DFT results

Crystal  Space group  Case  experimental value  Functional  Remark  Result
LuInNb2O8  Cm  -  -  r²SCAN  -  lowest optical phonon at the zone centre (negative if imaginary) 62.34 cm⁻¹; mean electronic relative permittivity 4.124; long-wavelength refractive index (mean over directions) 2.031
ordered Hg0.25Mg0.75Te  Amm2  [001] axis strained uniaxially by +1%  -  r²SCAN  -  longest distance from Hg to its first shell of neighbours 2.854 Å; mean transverse strain -0.394 %
Fe3Al2Si  P-3m1  -  -  GGA-PBEsol  without LO-TO splitting  top optical phonon 407 cm⁻¹
2H-SiC  P63mc  (11-20) in-plane biaxial strain of +1.5%  -  GGA-PBEsol  -  energy relative to the unstrained cell 7.221 meV/atom; mean in-plane stress, positive in tension 7.974 GPa
TiNbTaN3  Cm  -  -  HSE  doubtful: it includes the strain energy of another functional's geometry  energy of formation -1.33 eV per atom
In4PAs3  P-4m2  -  -  r²SCAN  -  energy of formation -0.38 eV per atom
InTe  P-3m1  -  InTe (I4/mcm): band gap = 0.22 eV (polycrystal, optical absorption)  r2SCAN+D3(BJ)  -  calculated band gap 0.53 eV
ZnAgIn2Al6  Amm2  -  -  HSE  -  bulk modulus 63 GPa
HfSe  I41md  -  -  Hartree-Fock  doubtful  calculated band gap 3.96 eV
NbSn3S8  P-3m1  at 2 GPa  -  DFT-LDA  -  density of states within about 0.4 eV of the Fermi level 0.315 states/eV per atom
CaMgSn  F-43m  -  -  PBEsol+D3  -  energy of formation -0.50 eV per atom
4H-Cu  P63/mmc  -  -  DFT-LDA  -  density of states within about 0.2 eV of the Fermi level 0.298 states/eV per atom; energy relative to the fcc structure 1.74 meV/atom
NaB2NbO6  R-3  -  -  GGA-PBEsol  -  mean electron mass 1.27 electron masses
RbSi  P-62m  -  -  r²SCAN  -  static permittivity 7.8
TiSiC2  P63mc  (10-10) in-plane biaxial strain of -3%  -  r²SCAN  -  calculated smallest direct gap 1.169 eV
ZnPb3S2Se2  Pmm2  -  -  HSE  -  mean electron mass 0.15 electron masses
antiperovskite Sc3InN  -  -  -  rMS-RPBEl  -  energy of formation -1.09 eV per atom
NaBaSeF  P4/nmm  -  -  DFT-LDA  doubtful  birefringence (extraordinary less ordinary index) -0.115
Cu2CdSiSe4  I-42m  -  -  GGA-PBEsol  -  bulk modulus 70 GPa
MgLaPd2Ga  I-4m2  -  -  HSE  -  volume 20.7 Å³ per atom
KInS  Cmcm  -  -  PET-MAD-S 1.6 (machine-learned potential)  -  lowest optical phonon at the zone centre (negative if imaginary) 55.04 cm⁻¹
SnZnO2  P63mc  -  -  r2SCAN+rVV10  -  lowest optical phonon at the zone centre (negative if imaginary) 15.86 cm⁻¹
YScGeO5  C2/c  -  -  GGA-PBEsol  -  mean electronic relative permittivity 4.157; long-wavelength refractive index (mean over directions) 2.039
Zn3Se2Te  C222  -  -  GGA-PBEsol  without LO-TO splitting  top optical phonon 218 cm⁻¹